Compound  Space group  System  expt.  Method  Remark  Result
AuNiSb2  P-3m1  -  -  DFT (PBE)  -  theoretical electronic band gap 0.00 eV
rhombohedral La<sub>2</sub>GaAlO<sub>6</sub> (lanthanum gallium aluminum oxide)  R-3  -  -  SevenNet-0+D3(BJ) (machine-learned potential)  -  E<sub>f</sub> -3.14 eV per atom
In3GaSe4  Cmmm  on the lattice of In3GaTe4  -  DFT (PBEsol)  -  mean density of states in a window of roughly ±0.2 eV centred on E<sub>F</sub> 0.376 states/eV per atom
orthorhombic ScTaGa<sub>2</sub>As<sub>2</sub> (scandium tantalum gallium arsenide)  F222  +1% (100) biaxial strain  -  SevenNet-l3i5 (machine-learned potential)  -  V/N 18.1 Å3/atom
tetragonal SrSc<sub>2</sub>HfO<sub>6</sub> (strontium scandium hafnium oxide)  P4/mmm  external pressure of 3 GPa  -  DFT (PBEsol)  -  cell parameter a 3.883 Å; c-axis lattice parameter 8.043 Å; mass density 6.191 g/cm3; mean NN distance 2.107 Å; mean distance between the hafnium site and the 12 closest atoms 2.578 Å
Cr3Si-type Nb<sub>3</sub>Si  -  external pressure of 2 GPa  -  rSCAN  -  mean density of states in a window of roughly ±0.2 eV centred on E<sub>F</sub> 1.263 states/eV per atom
cubic LuYOsAu intermetallic  F-43m  -  -  r2SCAN meta-GGA  -  V/N 20.5 Å3/atom
trigonal MgCdZn<sub>2</sub>S<sub>4</sub> (magnesium cadmium zinc sulfide)  P3m1  +0.75% (0001) biaxial strain  -  mBJ  -  harmonic mean of the directional hole effective masses 0.795 mₑ
hexagonal ZrNbN<sub>2</sub> (zirconium niobium nitride)  P-6m2  +1.2% [11-20] uniaxial strain  -  DFT (PBE)  -  c-axis lattice parameter 5.561 Å; mass density 7.700 g/cm3; mean NN distance 2.230 Å; d<sub>min</sub>(Zr–first shell) 2.288 Å; first-shell Zr bond distance (max.) 2.299 Å; avg. transverse strain ε<sub>T</sub> -0.279 %
hexagonal TiIn intermetallic  P-6m2  -  -  DFT (PBE)  -  E<sub>f</sub> -0.02 eV per atom
rhombohedral Mg<sub>2</sub>CdHg<sub>3</sub>O<sub>6</sub> (magnesium cadmium mercury oxide)  R3  -  -  HSE06+D3(BJ)  -  theoretical electronic band gap 0.73 eV
rhombohedral Fe<sub>5</sub>NiO<sub>8</sub> (iron nickel oxide)  R-3m  -0.75% (10-10) biaxial strain  -  DFT (PBE)  not the ground state; doubtful  net magnetic moment μ 0.71 μB/atom
orthorhombic BaCuF<sub>4</sub> (barium copper fluoride)  Cmc2<sub>1</sub>  -  -  r2SCAN meta-GGA  doubtful: this method may have relaxed the cell to another structure than the given one  mean density of states in a window of roughly ±0.4 eV centred on E<sub>F</sub> 0.303 states/eV per atom
Cd4SSe2Te  Pmm2  +2% uniaxial strain along [010], other dimensions held  -  HSE06 hybrid DFT  -  theoretical electronic band gap 1.07 eV
triclinic CaCoV<sub>3</sub>O<sub>10</sub> (calcium cobalt vanadium oxide)  P-1  -  -  r2SCAN meta-GGA  -  largest local spin magnetic moment μ<sub>spin</sub> 2.900 Bohr magnetons
orthorhombic ZnBeSeTe  Pmm2  +3.6% (100) biaxial strain, out-of-plane dimension fixed  -  DFT-LDA  -  theoretical electronic band gap 1.01 eV
trigonal ZnCdSSe  P3m1  uniaxially strained by +3.6% along [0001], zero transverse strain  -  PET-OMAD-S (machine-learned potential)  -  lowest zone-center optical phonon frequency (negative if imaginary) 51.07 cm-1
monoclinic Co<sub>3</sub>NiSi<sub>8</sub> (cobalt nickel silicide)  C2/m  +2.4% (100) biaxial strain, out-of-plane dimension fixed  -  DFT (PBE)  -  mean density of states in a window of roughly ±0.4 eV centred on E<sub>F</sub> 0.309 states/eV per atom; average in-plane stress (tensile positive) 8.649 GPa
tetragonal Ba<sub>3</sub>TaTi<sub>2</sub>O<sub>9</sub> (barium tantalum titanium oxide)  P4/mmm  -4.5% [100] uniaxial strain  -  DFT (PBEsol)  -  theoretical electronic band gap 0.00 eV
tetragonal SnZn<sub>4</sub>SiO<sub>8</sub>  I-4  -  -  LAK  doubtful: it includes the strain energy of another functional's geometry  E<sub>f</sub> -2.03 eV per atom
trigonal Pd<sub>2</sub>Ba<sub>2</sub>LiNaH<sub>6</sub>  P-3m1  -  -  revPBE  -  V/N 16.2 Å3/atom
tetragonal Li<sub>2</sub>AuAsS<sub>4</sub>  P-42m  -  -  PET-OMat-S (machine-learned potential)  -  E<sub>f</sub> -0.50 eV per atom
MgPb2S2Se  Immm  -  -  revPBE  -  V/N 25.5 Å3/atom
tetragonal strontium iron niobate  P4/mmm  -  -  r2SCAN meta-GGA  -  V/N 12.7 Å3/atom
HfWO5  Pc  -  -  DFT (PBE)  -  mean distance between the hafnium site and the 5 closest atoms 2.057 Å
trigonal ZrSeS  P-3m1  -  -  revTPSS  doubtful: it includes the strain energy of another functional's geometry  E<sub>f</sub> -1.32 eV per atom
cubic In<sub>4</sub>Sb<sub>3</sub>P  P-43m  +0.75% [110] uniaxial strain  -  MACE-MPA-0+D3(BJ) (machine-learned potential)  -  lowest zone-center optical phonon frequency (negative if imaginary) 39.04 cm-1
tetragonal CdInGaSe<sub>4</sub> (cadmium indium gallium selenide)  I-4  -3% (110) biaxial strain  -  r2SCAN meta-GGA  -  harmonic mean of the directional hole effective masses 0.312 mₑ; ΔE vs. the undeformed cell 12.61 meV per atom; average in-plane stress (tensile positive) -2.422 GPa
SnOS  P4/nmm  -  -  DFT-LDA  -  E<sub>f</sub> -0.78 eV per atom
orthorhombic indium antimonide  Immm  -1% (100) biaxial strain  unstrained InSb (F-43m): band gap 0.17 eV (298 K)  r2SCAN+D4  -  theoretical electronic band gap 0.00 eV
hexagonal indium  P6<sub>3</sub>/mmc  -  In (I4/mmm): volume 25.49 Å³/atom (diffraction)  DFT (PBEsol)  -  V/N 25.6 Å3/atom
LaSbSc2O6  R32  -  -  GW (G₀W₀@PBE)  -  theoretical min. direct gap 1.757 eV